DFT results

Compound	Symmetry	System	Theory	Remark	Computed smallest direct gap [eV]	experiment
willemite-II silicon nitride	-	ε_biax = -1.5% in the (110) plane	HSE06@PBE	-	5.628	unstrained Si3N4 (Fd-3m): band gap = 4.85 eV (powder, soft X-ray emission and absorption)
InSbSe3	R3m	ε_biax = -1.5% in the (0001) plane	PBEsol+D3	-	0.489	unstrained InSbSe3 (Pnma): band gap = 0.92 eV (optical measurement)
ordered Sn0.25Ge0.75Se	Pm	-	GW (G0W0 from PBEsol)	-	1.119	-
BiScO3	R3c	on the lattice of BiFeO3	HSEsol	-	4.056	-
Sb4Se3Te3	Pm	-1% uniaxial strain along [100]	PBE+D3	-	0.473	-
ZrSiO4 (zirconium silicate)	P-4m2	at the lattice parameters of ZrTiO4	GGA-PBEsol	-	1.044	-
BiCl9Cs3Sb	P3m1	-	HSE06@PBE	-	3.640	-
ordered GaTe0.5Se0.25S0.25	P3m1	biaxially strained by +2.4% in the (0001) plane, cell otherwise fixed	PBEsol0	doubtful: the step to a band edge, which was taken from another method's bands, may not hold here	1.003	-
ordered MoS1.5Te0.5	P3m1	under uniaxial strain of +1% in the [11-20] direction	HSE	-	1.094	-
SnO2 (tin dioxide)	P4_2/nmc	at the lattice parameters of ZrO2	HSE	-	2.375	unstrained SnO2 (tetragonal, P42/mnm): band gap = 3.6 eV
AlBiLuO6Sc	R3	-	r2SCAN0	-	4.712	-
Bi2SnTe4	-	nanosheet	HSE06@PBE	-	1.102	-